LiCo3S8 (space group R-3) by DFT (r2SCAN) → maximum local magnetic moment 0.78 μB, saturation magnetization 0.13 T, magnitude of the spin polarisation of the Fermi-level density of states 100 %, energetic preference for ferromagnetism over the lowest-lying alternative ordering 29 meV per magnetic atom
BaIrF6 (space group R-3m) by DFT (PBE) → maximum local magnetic moment 0.49 μB, saturation magnetization 0.09 T, magnitude of the spin polarisation of the Fermi-level density of states 100 %, energetic preference for ferromagnetism over the lowest-lying alternative ordering 1 meV per magnetic atom
Na2FeO3 (space group C2) by DFT (r2SCAN) (remark: the magnetic order is undecided) → maximum local magnetic moment 3.82 μB, saturation magnetization 0.00 T, energetic preference for ferromagnetism over the lowest-lying alternative ordering -31 meV per magnetic atom
Zr4CrSi3 (space group I4/mcm) by DFT (PBE) → maximum local magnetic moment 1.35 μB, saturation magnetization 0.00 T, magnitude of the spin polarisation of the Fermi-level density of states 0.0 %, energetic preference for ferromagnetism over the lowest-lying alternative ordering -7 meV per magnetic atom
Ba2Sr2NiO5 (space group R-3m) by r2SCAN+U → maximum local magnetic moment 1.70 μB, saturation magnetization 0.14 T, energetic preference for ferromagnetism over the lowest-lying alternative ordering 0.0 meV per magnetic atom
CsFeO (space group I4/mmm) by r2SCAN+U → maximum local magnetic moment 2.72 μB, saturation magnetization 0.00 T, energetic preference for ferromagnetism over the lowest-lying alternative ordering -68.6 meV per magnetic atom
SrFe3O5 (space group Cmcm) by r2SCAN+U → maximum local magnetic moment 3.87 μB, saturation magnetization 0.00 T, energetic preference for ferromagnetism over the lowest-lying alternative ordering -105 meV per magnetic atom
FeTa2Se6 (space group P-31m) by r2SCAN+rVV10 → maximum local magnetic moment 3.51 μB, saturation magnetization 0.00 T, energetic preference for ferromagnetism over the lowest-lying alternative ordering -6 meV per magnetic atom
UPd2Ge2 (space group I4/mmm) by DFT (r2SCAN) → maximum local magnetic moment 2.56 μB, saturation magnetization 0.00 T, magnitude of the spin polarisation of the Fermi-level density of states 0.0 %, energetic preference for ferromagnetism over the lowest-lying alternative ordering -55 meV per magnetic atom [experiment: ordered moment 1.97 μB (powder, for U, 4.2 K, neutron diffraction)]
BeCoSiO4 (space group I2_12_12_1) by r2SCAN+U → maximum local magnetic moment 2.52 μB, saturation magnetization 0.00 T, energetic preference for ferromagnetism over the lowest-lying alternative ordering -0.7 meV per magnetic atom
Rb4Cr2I7Br2 (space group Cmm2) by r2SCAN+U (remark: the magnetic order is undecided) → maximum local magnetic moment 3.56 μB, saturation magnetization 0.00 T, energetic preference for ferromagnetism over the lowest-lying alternative ordering -2 meV per magnetic atom
GdPtSn (space group Pnma) by DFT (r2SCAN) (remark: the magnetic order is undecided) → maximum local magnetic moment 7.08 μB, saturation magnetization 0.00 T, magnitude of the spin polarisation of the Fermi-level density of states 0.0 %, energetic preference for ferromagnetism over the lowest-lying alternative ordering -3 meV per magnetic atom
La2CuNiO6 (space group R-3) by DFT (r2SCAN) → maximum local magnetic moment 0.72 μB, saturation magnetization 0.10 T, magnitude of the spin polarisation of the Fermi-level density of states 100 %, energetic preference for ferromagnetism over the lowest-lying alternative ordering -107 meV per magnetic atom
LiMnF4 (space group P2_1/c) by r2SCAN+U (remark: the magnetic order is undecided) → maximum local magnetic moment 3.28 μB, saturation magnetization 0.71 T, energetic preference for ferromagnetism over the lowest-lying alternative ordering 0.0 meV per magnetic atom
Sr3Cr10O16 (space group Cmm2) by r2SCAN+U (remark: the magnetic order is undecided) → maximum local magnetic moment 2.98 μB, saturation magnetization 0.00 T, magnitude of the spin polarisation of the Fermi-level density of states 1 %
LiPdF3 (space group R3c) by hybrid DFT (HSE06) → maximum local magnetic moment 1.44 μB, saturation magnetization 0.00 T, energetic preference for ferromagnetism over the lowest-lying alternative ordering -60 meV per magnetic atom
BaSrNiPoO6 (space group I-4) by r2SCAN+U → maximum local magnetic moment 1.65 μB, saturation magnetization 0.00 T, energetic preference for ferromagnetism over the lowest-lying alternative ordering -57.6 meV per magnetic atom
MnRhAl2 (space group I4/mmm) by DFT (r2SCAN) → maximum local magnetic moment 3.36 μB, saturation magnetization 0.00 T, magnitude of the spin polarisation of the Fermi-level density of states 0.0 %, energetic preference for ferromagnetism over the lowest-lying alternative ordering -120 meV per magnetic atom
MnTiCl5 (space group I4_1/a) by r2SCAN+U (remark: the magnetic order is undecided) → maximum local magnetic moment 4.46 μB, saturation magnetization 0.26 T, energetic preference for ferromagnetism over the lowest-lying alternative ordering -1 meV per magnetic atom
TiVF6 (space group R-3) by r2SCAN+rVV10 → maximum local magnetic moment 1.98 μB, saturation magnetization 0.34 T, energetic preference for ferromagnetism over the lowest-lying alternative ordering 22 meV per magnetic atom
NiCrO2 (space group R-3m) by r2SCAN+U → maximum local magnetic moment 2.46 μB, saturation magnetization 0.54 T, magnitude of the spin polarisation of the Fermi-level density of states 100 %, energetic preference for ferromagnetism over the lowest-lying alternative ordering -18 meV per magnetic atom
NaMnF3 (space group P1) by hybrid DFT (HSE06) → maximum local magnetic moment 4.28 μB, saturation magnetization 0.58 T, energetic preference for ferromagnetism over the lowest-lying alternative ordering -8 meV per magnetic atom
GdNiSi2 (space group Cmcm) by r2SCAN+rVV10 → maximum local magnetic moment 7.07 μB, saturation magnetization 0.00 T, magnitude of the spin polarisation of the Fermi-level density of states 0.0 %, energetic preference for ferromagnetism over the lowest-lying alternative ordering -7 meV per magnetic atom
LiFeCr2O8 (space group P-4) by r2SCAN+U → maximum local magnetic moment 3.76 μB, saturation magnetization 0.00 T, energetic preference for ferromagnetism over the lowest-lying alternative ordering -11 meV per magnetic atom